Computed values

Crystal, Space group, Case, Method, Remark, Result, experiment
trigonal Ni₆MnTi₄Hf, P3̄m1, -, DFT (PBE), -, heat of formation -0.28 eV per atom, -
Al2CS, R3m, "+1% uniaxial strain along [1-100], other dimensions held", PET-OMAD-S (machine-learned potential), without LO-TO splitting, highest phonon wavenumber at q = 0 (without LO–TO splitting) 723 cm-1, -
WMoIr2Co4, Amm2, -, PET-OMat-S (machine-learned potential), -, mean atomic volume 12.8 A^3/atom, -
trigonal GaAgCaSb₂, P3m1, +2% biaxial strain in the (0001) plane, MACE-MPA-0 (machine-learned potential), -, energy difference ΔE with respect to the unstrained lattice 5.061 meV atom⁻¹; avg. in-plane stress (+ = tension) 1.371 GPa, -
monoclinic ordered ZnS₀.₅Se₀.₅, Cm, -, DFT (PBEsol), -, cell parameter a 14.40 angstrom; lattice parameter b 3.883 angstrom; length of lattice vector c 6.721 angstrom; D_calc 4.827 g/cm^3; nearest-neighbor distance averaged over all atoms 2.355 angstrom; angle β between the conventional lattice vectors a and c 117.8 °, -
rhombohedral ScB₅N₆, R32, at 1.5 GPa, DFT-LDA, doubtful, reciprocal of the direction-averaged inverse hole effective mass 2.208 m₀, -
monoclinic ordered Sn₀.₂Ge₀.₄Si₀.₄, Cm, -, MACE-MPA-0 (machine-learned potential), without LO-TO splitting, highest phonon wavenumber at q = 0 (without LO–TO splitting) 375 cm-1, -
orthorhombic NiCoRuSi₆, Imm2, +0.5% biaxial strain in the (001) plane, DFT (PBE), -, mean atomic volume 13.8 A^3/atom, -
tetragonal Zr₂LaNaO₆, I4̄2m, -, DFT (PBE), -, "theoretical direct gap Eg,dir 3.750 eV", -
ZnBi2SnO6, R3, "+1.5% uniaxial strain along [11-20], other dimensions held", DFT (PBEsol), -, "energy difference ΔE with respect to the unstrained lattice 1.507 meV atom⁻¹; uniaxial stress (+ tensile, − compressive) 2.802 GPa", -
trigonal Sc₂C, P3̄m1, -, PET-OMAD-S (machine-learned potential), -, single-crystal elastic constant C11 156.5 GPa; single-crystal elastic constant C12 46.88 GPa; single-crystal elastic constant C13 19.99 GPa; single-crystal elastic constant C33 121.5 GPa; single-crystal elastic constant C44 -0.99 GPa, -
monoclinic TiGeN₂O, Cc, +0.75% shear strain between [001] and [100], WC, doubtful, CBM effective mass 2.16 m₀, -
orthorhombic ordered Mg₀.₇₅Zn₀.₂₅F₂, Imm2, -, DFT (PBE), -, mean atomic volume 11.8 A^3/atom, -
Pb2AsI, Amm2, at 1 GPa, HSE06@PBE, -, theoretical bandgap 0.47 eV, -
monoclinic Na₂H₃CO₄F, P2₁/m, "+2% biaxial strain in the (010) plane, other dimensions held", mBJ, -, "theoretical direct gap Eg,dir 8.571 eV", -
CdTeMoO₆, -, "two-dimensional crystal, +3% uniaxial strain in its plane, at right angles to a shortest lattice vector", r²SCAN+rVV10, -, EA 4.76 eV, -
rhombohedral ErLiSe₂, R3̄m, -, DFT (PBEsol), -, D_calc 6.299 g/cm^3; nearest-neighbor distance averaged over all atoms 2.791 angstrom; cell parameter a 4.015 angstrom; length of lattice vector c 18.82 angstrom; mean Er-site bond distance (CN = 6) 2.815 angstrom, -
tetragonal AlLaO₃, I4/mcm, -, DFT (PBE), -, cell parameter a 5.387 angstrom; length of lattice vector c 7.672 angstrom; D_calc 6.381 g/cm^3; nearest-neighbor distance averaged over all atoms 2.042 angstrom; d_min(Al–any atom) 1.918 angstrom, "AlLaO3 (perovskite, R-3c): density = 6.532 g/cm³ (from unit-cell volume)"
cubic SnCo, Pm3̄m, -, DFT-LDA, -, magnetization M 0.22 μB/atom, -
tetragonal NbHfC₂, P4/mmm, -, PET-OMAD-S (machine-learned potential), -, bulk modulus 254 GPa, -
monoclinic PtTiTe₄, P2/m, -, PBE+D3(BJ), -, mean atomic volume 25.5 A^3/atom, -
rock-salt LaS, Fm-3m, at 2 GPa, r²SCAN+D4, -, mean atomic volume 24.7 A^3/atom, LaS (Fm-3m) at ambient pressure: volume = 25.08 Å³/atom (diffraction)
H2CoSeO5, C2/c, -, DFT (PBE), -, magnetization M 0.33 μB/atom, -
trigonal HgGe₂Br₆, P3̄m1, -, rVV10, -, bulk modulus 22 GPa, -